DFT results

Ta3Nb3C2P4 (P-3m1) / MACE-MPA-0 (machine-learned potential) / atomic volume 14.2 Å³ per atom
half-Heusler yttrium palladium bismuthide / GGA-PBE / atomic volume 25.4 Å³ per atom
Mo<sub>5</sub>Ag (P2/m) / MACE-MPA-0 (machine-learned potential) / atomic volume 16.0 Å³ per atom
AuCuIn<sub>8</sub> (C222), -4.5% biaxial strain in the (001) plane / PET-OMat-S (machine-learned potential) / atomic volume 24.4 Å³ per atom
lithium metahafnate (C2/m), +2% biaxial strain in the (001) plane / DFT-LDA / min. optical phonon freq. at Γ (imag. as negative) 195.8 cm-1 / one-third of the trace of the high-frequency dielectric tensor 3.782 / orientationally averaged refractive index in the long-wavelength limit 1.945
double perovskite Cs2AgInF6 (Fm-3m) / PW91 / atomic volume 19.5 Å³ per atom
cubic trilithium bismuthide, -2.25% uniaxial strain along [111] / PBE+D3(BJ) / atomic volume 17.3 Å³ per atom
CoAuGa3 (P3m1) / GGA-PBEsol / density of electronic states g(E) within roughly 0.2 eV on either side of the Fermi level 0.242 states/eV per atom
lonsdaleite (carbon) (P6<sub>3</sub>/mmc), -1% biaxial strain in the (0001) plane / LCBOP (force field) / atomic volume 5.6 Å³ per atom; vs observed: unstrained C (P63/mmc): volume 5.66 Å³/atom (diffraction)
CoNiAl2 (Pmc21) / r²SCAN (remark: doubtful: it includes the strain energy of another functional's geometry) / formation energy from the elements -0.43 eV/atom
CrCS (Pmn21), +1.6% biaxial strain in the (001) plane / SCAN / density of electronic states g(E) within roughly 0.2 eV on either side of the Fermi level 0.666 states/eV per atom / total energy per atom referenced to zero strain 3.323 meV/atom / mean biaxial stress (tension positive) 2.929 GPa
GaAlN<sub>2</sub> (P3m1) / GGA-PBEsol (remark: without LO-TO splitting) / top zone-centre optical mode 700 cm-1